AlInSb2 in P3m1, In(i)⁰, 36-atom supercell, referenced to the pure elements by r2SCAN meta-GGA (remark: doubtful) => defect formation enthalpy ΔH_f 1.8 eV
EuGa4 in I4/mmm by r2SCAN meta-GGA => highest spin moment of any atom 6.516 μ_B
AsS3SbY4 in P-6m2 by DFT (PBE) => mixing energy relative to Y4As2S3 and Y4Sb2S3 in the P-6m2 structure 18.23 meV atom⁻¹
Al5C3Ga7 in P1 by DFT (PBE) (remark: doubtful) => mixing energy relative to Ga4C and Al4C in the R-3m structure -0.706 meV atom⁻¹
AlCo8Nb2Ta in Cm by DFT (PBE) => calculated energy gap 0.0 eV
Al4As3Ga2NP2 in Cm by r²SCAN+D3(BJ) (remark: doubtful: it includes the strain energy of another functional's geometry) => mixing energy relative to Ga6NP2As3 and Al6NP2As3 in the Cm structure 9.080 meV atom⁻¹
GaAs (gallium monoarsenide) by PBEsol+D3 => average volume per atom 23 A^3/atom [experiment: volume = 22.59 Å³/atom (diffraction)]
Al3As2Sb in P3m1, V(Al)⁰ (next to 4 As), 24-atom supercell, referenced to the pure elements by DFT-LDA (remark: doubtful) => defect formation enthalpy ΔH_f 3.6 eV
HfTiO4 (hafnium titanate) in Pc, (010) facet, 15.8 Å thick by DFT (PBEsol) => ionisation energy 7.9 eV
orthorhombic zinc silicon nitride, (010) facet, 9.4 Å thick by HSE06@PBE => ionisation energy 7.1 eV
CdPtSb3 in I4mm, ultrathin sheet, number of layers: 1 by PBE+D3(BJ) => ΔE_f 0.2 eV per atom
3R-calcium disilicide, (11-20) facet, 5.7 Å thick by WC (remark: doubtful: it includes the strain energy of another functional's geometry) => surface formation energy 1.1 J/m^2
Mg3Sn in Pm-3m, (111) facet, 7.7 Å thick by WC (remark: doubtful) => density of states N(E) averaged over approximately E_F ± 0.2 eV 0.440 states/eV per atom
Ag2La in Imma, (110) facet, 4.0 Å thick by DFT (PBEsol) => WF 3.1 eV
Cl3I3La2 in Amm2, V(La)⁰ (8-fold site), 24-atom supercell, referenced to the pure elements by vdW-DF2 (remark: doubtful: it includes the strain energy of another functional's geometry) => defect formation enthalpy ΔH_f 8.2 eV
TaAs (tantalum monoarsenide) in I4_1md, (100) facet, 6.8 Å thick by PET-OMAD-S (machine-learned potential) => surface formation energy 2.4 J/m^2
Ge2NiPd in Pmn2_1, (100) facet, 3.6 Å thick by PET-OMat-S (machine-learned potential) => surface formation energy 0.9 J/m^2
perovskite barium zirconium trisulfide by DFT (PBEsol) => average volume per atom 24 A^3/atom
Cd2HgSSe2 in Imm2 by r2SCAN meta-GGA => calculated minimum direct band gap 0.584 eV
CsF6KPd in F-43m by DFT (PBEsol) (remark: doubtful) => hole effective mass (harmonic mean over directions) 9.290 m_e
cubic aluminium nitride in F-43m by DFT-LDA => ΔE_f -1.7 eV per atom [experiment: AlN (hexagonal, P63mc): formation enthalpy = -318 kJ/mol, or -1.65 eV/atom (298.15 K)]
Al2Ga2O8Si in C2/m by MACE-MPA-0+D3(BJ) (machine-learned potential) => average volume per atom 10 A^3/atom
In3P2Sb in Imm2, (100) facet, 8.7 Å thick by r²SCAN+rVV10 => ionisation energy 5.2 eV
Sn2SSe3 in P3m1, Sb substituting for Sn (next to 6 Se), 1 in 8 by PBE+D3(BJ) => energy of substitution 0.7 eV